cubic potassium magnesium chloride by PET-OMAD-S (machine-learned potential) (remark: without LO-TO splitting) → highest zone-center phonon frequency 292 cm-1
trigonal BeCdSeTe (P3m1, trigonal) by PBEsol → density 5.453 g/cm³, mean distance to the nearest neighbour 2.458 Å, lattice constant a 4.063 Å, lattice constant c 6.988 Å, mean distance from the Be site to its 4 nearest neighbours 2.417 Å
trigonal GaBaGeH (P3m1, trigonal) by PBEsol → elastic constant C33 63.89 GPa, elastic constant C44 43.73 GPa, Poisson's ratio (Hill average) 0.187, longitudinal speed of sound in a polycrystal 4.226 km/s, transverse speed of sound in a polycrystal 2.621 km/s, elastic Debye temperature 314.7 K
Ti2CuAl (P4/mmm) by r²SCAN → elastic constant C33 177.5 GPa, elastic constant C44 104.2 GPa, Poisson's ratio (Hill average) 0.294, longitudinal speed of sound in a polycrystal 6.415 km/s, transverse speed of sound in a polycrystal 3.462 km/s, elastic Debye temperature 466.4 K
tetragonal IrNb (P4/mmm, tetragonal) by PET-OMAD-S (machine-learned potential) → shear modulus (Hill average) 92.66 GPa, Young's modulus (Hill average) 247.7 GPa, elastic constant C11 395.6 GPa, elastic constant C12 126.0 GPa, elastic constant C13 212.3 GPa, elastic constant C33 401.3 GPa; vs observed: Young's modulus 268 GPa (L1_0)
tetragonal NbTiC₂ (P4/mmm, tetragonal), 1:1 superlattice by r²SCAN → resistivity from phonons at 300 K (in the basal plane) 19.22 μΩ cm, resistivity from phonons at 300 K (along c) 17.16 μΩ cm, electron-phonon coupling constant λ 0.584, electrons' mean free path at 300 K 5.568 nm
rock salt strontium sulfide, +4.5% equibiaxial strain in (111), other strain components zero by PET-MAD-S 1.6+D3(BJ) (machine-learned potential) → energy relative to the unstrained cell 40.72 meV/atom, mean in-plane stress, positive in tension 4.908 GPa
cubic Cs₂NaBiCl₆ (cesium sodium bismuth chloride) (Fm3̄m, cubic) by r²SCAN → calculated band gap 4.21 eV; vs observed: optical gap 3.42 eV (UV-vis absorption)
cubic calcium fluoride by HSE06@PBE → calculated band gap 9.42 eV; vs observed: band gap 11.6 eV
tetragonal ordered Mg₀.₅Zn₀.₅O (P4/mmm, tetragonal), (001) plane strained biaxially by -1.2% by PBEsol → shear modulus (Hill average) 100.1 GPa, Young's modulus (Hill average) 254.3 GPa, elastic constant C11 346.1 GPa, elastic constant C12 108.5 GPa, elastic constant C13 123.6 GPa
fluorite-type cobalt disilicide, uniaxially strained by +0.75% along [001] by GFN1-xTB (tight binding) (remark: without LO-TO splitting) → highest zone-center phonon frequency 337 cm-1
hexagonal MoP (molybdenum phosphide) (P6̄m2, hexagonal) by PBEsol → density of states within about 0.2 eV of the Fermi level 0.390 states/eV per atom, mean Fermi velocity 6.220 10⁵ m/s, shear modulus (Hill average) 145.6 GPa, Young's modulus (Hill average) 362.7 GPa, elastic constant C11 366.1 GPa, elastic constant C12 132.1 GPa
NiAs-type PtSn (P63/mmc), at 2 GPa by PBEsol → bulk modulus 158 GPa
tetragonal Ga₃Co (P4/mmm, tetragonal) by PBEsol → elastic constant C44 -8.18 GPa
zinc-blende CdS (F-43m) by PBE → volume 26.5 Å³/atom; vs observed: volume 24.81 Å³/atom (diffraction)
cubic barium stannate by PBE → mean electron effective mass 0.13 m_e; vs observed: BaSnO3 (Pm-3m): electron mass 0.4 m_e (film, 298 K, from thermopower versus carrier density, La-doped, thermopower modulation)
Na (Im-3m) by r²SCAN → electron-phonon coupling constant λ 0.162, electrons' mean free path at 300 K 47.62 nm; vs observed: electron–phonon coupling constant 0.16 (recommended thermodynamic lambda)
GeSi3 (P3m1), +1.6% biaxial strain in the (0001) plane by AM05 → mean electron effective mass 0.28 m_e
γ-titanium aluminide by LDA → resistivity times mean free path, ρλ (in the basal plane) 7.627 10⁻¹⁶ Ω m², resistivity times mean free path, ρλ (along c) 10.31 10⁻¹⁶ Ω m²
tetragonal In₃P₂As (I4̄m2, tetragonal) by r²SCAN → hole mass (harmonic mean over directions) 0.120 m_e
cubic PbY₃S₄ (Pm3̄m, cubic) by PET-OMAD-S (machine-learned potential) → shear modulus (Hill average) 29.20 GPa, Young's modulus (Hill average) 78.61 GPa, highest zone-centre vibration of the computed cell 259.4 cm⁻¹, energy of mixing from YS and PbS in the Fm-3m structure 104.0 meV/atom, Poisson's ratio (Hill average) 0.346, longitudinal speed of sound in a polycrystal 4.640 km/s
hexagonal LiBC (lithium borocarbide) (P6₃/mmc, hexagonal) by PBEsol → shear modulus (Hill average) 136.0 GPa, Young's modulus (Hill average) 316.4 GPa, elastic constant C11 655.5 GPa, elastic constant C12 95.33 GPa, elastic constant C13 -2.35 GPa
rock-salt RbBr (Fm-3m), at 1.5 GPa by PBEsol → lattice constant a 6.654 Å, density 3.729 g/cm³, mean distance to the nearest neighbour 3.327 Å, shortest distance from Br to its first shell of neighbours 3.327 Å, longest distance from Br to its first shell of neighbours 3.327 Å, change in volume -8.251 %; vs observed: RbBr (Fm-3m) at ambient pressure: density 3.35 g/cm³ (single crystal, 300 K); RbBr (rock-salt, Fm-3m) at ambient pressure: a = 6.85 Å (298 K)
RhO2 (P42/mnm), -4.5% biaxial strain in the (110) plane by PBEsol+SOC → calculated band gap 0.00 eV
AlBP2 (P3m1) by GLLB-SC → calculated smallest direct gap 1.721 eV
hexagonal titanium diboride, uniaxially strained by -2.4% along [11̄00] by PBEsol → calculated band gap 0.00 eV; vs observed: unstrained TiB2 (P6/mmm): band gap 0 eV (a metal, no gap)
zinc blende ZnO, (001) plane strained biaxially by +2.4% by GW (G0W0 from LDA) → calculated band gap 2.03 eV; vs observed: unstrained ZnO (zinc blende, F-43m): band gap 3.27 eV
trigonal SnAg₃ (P3̄m1, trigonal) by PBEsol → volume 18.8 Å³/atom; vs observed: SnAg3 (Pmmn): volume 18.49 Å³/atom (diffraction)
tetragonal ordered Sc₀.₂₅Ga₀.₂₅Al₀.₅N (I4̄, tetragonal) by PBEsol → calculated smallest direct gap 3.325 eV
rock salt yttrium monoselenide, (001) plane strained biaxially by +2% by PBEsol (remark: doubtful) → resistivity from phonons at 300 K (in the basal plane) 47.34 μΩ cm, resistivity from phonons at 300 K (along c) 32.59 μΩ cm, electron-phonon coupling constant λ 1.047, electrons' mean free path at 300 K 2.804 nm
Ta2VCN2 (P3m1) by PBEsol → lowest optical phonon at the zone centre (negative if imaginary) 121.6 cm⁻¹, resistivity from phonons at 300 K (in the basal plane) 16.59 μΩ cm, resistivity from phonons at 300 K (along c) 150.8 μΩ cm, electron-phonon coupling constant λ 0.307, electrons' mean free path at 300 K 5.552 nm
tetragonal Li₂CN₂ (lithium cyanamide) (I4/mmm, tetragonal), under 3 GPa pressure by PBEsol → change in volume -5.541 %